Calculated properties

| crystal | space group | system | method | result | observed |
|---|---|---|---|---|---|
| CaPoO3 | R3c | (11-20) surface | r²SCAN | surface energy per unit area 0.72 J/m² | - |
| Pt2In3Pb | #224 | - | PBEsol | ΔH_f -0.37 eV atom⁻¹ | - |
| Mg7Co2O9 | #65 | - | r2SCAN+U | site magnetic moment (max.) 2.57 Bohr magnetons; μ_0M 0.00 T; energy gain of the FM state over the most stable alternative spin configuration -91 meV per magnetic atom | - |
| BaV10O15 | Cmce | - | r2SCAN+U | atomic volume 10.8 Å³/atom | volume 10.47 Å³/atom (diffraction) |